## Heusler FeCo$_2$Ge
DFT (PBE) results
remark: doubtful
average DOS within approximately ±0.2 eV of the Fermi level: 0.623 states/eV per atom
spin polarisation in the vicinity of the Fermi level: -39.87 %

## Ti2NbN3 (I4/mmm), +1.5% biaxial strain in the (001) plane
DFT (r2SCAN) results
average DOS within approximately ±0.2 eV of the Fermi level: 0.445 states/eV per atom
strain energy: 8.985 meV per atom
average in-plane stress (tensile positive): 9.644 GPa

## RhNb (P4/mmm)
DFT (PBEsol) results
average DOS within approximately ±0.2 eV of the Fermi level: 0.843 states/eV per atom
Fermi velocity averaged over the Fermi surface: 5.903 10⁵ m/s
isotropically averaged Drude plasma energy: 7.465 eV
Drude plasma frequency for light polarized in the basal plane: 7.409 eV
ω$_p$ ∥ c: 7.575 eV
product of resistivity and electron mean free path, averaged over directions: 5.809 10⁻¹⁶ Ω m²

## MoWN2 (P-3m1), -3.6% uniaxial strain along [0001]
DFT (PBE) results
average DOS within approximately ±0.2 eV of the Fermi level: 0.422 states/eV per atom
Fermi velocity averaged over the Fermi surface: 7.276 10⁵ m/s
strain energy: 27.04 meV per atom
axial stress under uniaxial loading (tensile positive): -24.24 GPa

## tantalum monoboride (TaB) (Fm$\bar{3}$m)
optB88-vdW results
average DOS within approximately ±0.2 eV of the Fermi level: 0.185 states/eV per atom
Fermi velocity averaged over the Fermi surface: 6.041 10⁵ m/s

## Ga$_2$Fe$_6$C (P4/mmm), (100) plane strained biaxially by -1.2%
DFT (PBEsol) results
average DOS within approximately ±0.2 eV of the Fermi level: 0.757 states/eV per atom
spin polarisation in the vicinity of the Fermi level: -59.82 %
largest local magnetic moment (spin contribution): 2.197 Bohr magnetons
average in-plane stress (tensile positive): -5.070 GPa

## CSi$_3$ (P3m1)
DFT (r2SCAN) results
average DOS within approximately ±0.2 eV of the Fermi level: 0.199 states/eV per atom
Fermi velocity averaged over the Fermi surface: 5.427 10⁵ m/s

## 1T-tantalum diselenide (P$\bar{3}$m1), (0001) plane strained biaxially by +1%
optB88-vdW results
average DOS within approximately ±0.2 eV of the Fermi level: 0.628 states/eV per atom
Fermi velocity averaged over the Fermi surface: 4.364 10⁵ m/s
strain energy: 2.444 meV per atom
average in-plane stress (tensile positive): 1.420 GPa

## ordered Si$_{0.5}$Sn$_{0.5}$ (Fm$\bar{3}$m)
DFT (LDA) results
remark: doubtful: the k-mesh, or the interpolation on it, may be too coarse
average DOS within approximately ±0.2 eV of the Fermi level: 0.517 states/eV per atom
Fermi velocity averaged over the Fermi surface: 12.98 10⁵ m/s

## rock-salt ZrN (Fm-3m)
DFT (PBEsol) results
average DOS within approximately ±0.2 eV of the Fermi level: 0.323 states/eV per atom
Fermi velocity averaged over the Fermi surface: 10.44 10⁵ m/s
Hill-averaged shear modulus G$_H$: 158.8 GPa
Young's modulus (Voigt–Reuss–Hill average): 398.4 GPa
C11: 583.8 GPa
C12: 113.3 GPa
lab value: shear modulus 160 GPa, Young's modulus 510 GPa (fcc), C11 471 GPa (rock salt), C12 88 GPa (295 K, neutron scattering)

## Ni$_3$PdCo$_3$Fe (P$\bar{4}$m2)
DFT (PBEsol) results
average DOS within approximately ±0.2 eV of the Fermi level: 1.120 states/eV per atom
spin polarisation in the vicinity of the Fermi level: -69.48 %
largest local magnetic moment (spin contribution): 2.580 Bohr magnetons

## NaTl-type GaLi
DFT (LDA) results
average DOS within approximately ±0.2 eV of the Fermi level: 0.172 states/eV per atom
Fermi velocity averaged over the Fermi surface: 4.888 10⁵ m/s